DFT results

| Crystal | Symmetry | Theory | Remark | E_f [eV atom⁻¹] | experiment |
|---|---|---|---|---|---|
| Na2LiAg2F5 | Imm2 | SevenNet-0 (machine-learned potential) | - | -2.01 | - |
| CdSnSeTe | R3m | PET-MAD-S 1.6 (machine-learned potential) | - | -0.43 | - |
| ordered In0.625Al0.25Ga0.125Te | C2 | PET-OMat-S (machine-learned potential) | - | -0.34 | - |
| CuInSSe | Cc | PET-OMat-S (machine-learned potential) | - | -0.46 | - |
| NbSiC2 | P3m1 | revTPSS | - | -0.03 | - |
| Ge5C3 | P-43m | LDA | - | 0.63 | - |
| InGa5N6 | Cm | PBEsol | - | -0.46 | - |
| 10H-PbI2 | P3m1 | rev-vdW-DF2 | - | -0.94 | PbI2 (P-3m1): formation enthalpy -175.5 kJ/mol (standard enthalpy quoted from a thermochemical table) |
| Ti2GeO6 | C2 | SCAN | doubtful: it includes the strain energy of another functional's geometry | -2.74 | - |
| 1T-tantalum diselenide | P-3m1 | PET-OMat-S (machine-learned potential) | doubtful: it includes the strain energy of another functional's geometry | -0.76 | - |
| Zr6VTe2 | P-62m | PET-MAD-S 1.6 (machine-learned potential) | - | -0.53 | - |
| AlNbO4 (aluminum niobate) | Cmc2_1 | PBEsol | - | -2.69 | - |